formula	space group	system	theory	remark	result	measured
GeBiSb3Se7	P3m1	-	rVV10	without LO-TO splitting	ω_max(Γ) 189 1/cm	-
WMoTe₄	P-3m1, no. 164	biaxial ε∥ = -1%, (0001) plane	rev-vdW-DF2	-	calculated minimum vertical band gap 0.999 eV	-
WGeSiO6	P2	-	PBE	-	average volume per atom 16.5 Å³ per atom	-
ZrNBr	-	2D form	PBEsol	-	valence band maximum below the vacuum level 6.35 eV	-
MgMnO₂	R3m, no. 160	-	PBE	-	average volume per atom 13.0 Å³ per atom	-
FeNi₂Se₄	Fd-3m, no. 227	keeping the FeNi₂S₄ lattice	LDA	-	calculated electronic band gap 0.00 eV	unstrained FeNi2Se4 (C2/m): band gap = 0 eV (metallic, no gap)
RhIr₅Al₆	P4/mmm, no. 123	-	LDA	-	calculated electronic band gap 0.00 eV	-
NaAgCl2	R-3m	-	PBE	without LO-TO splitting	ω_max(Γ) 175 1/cm	-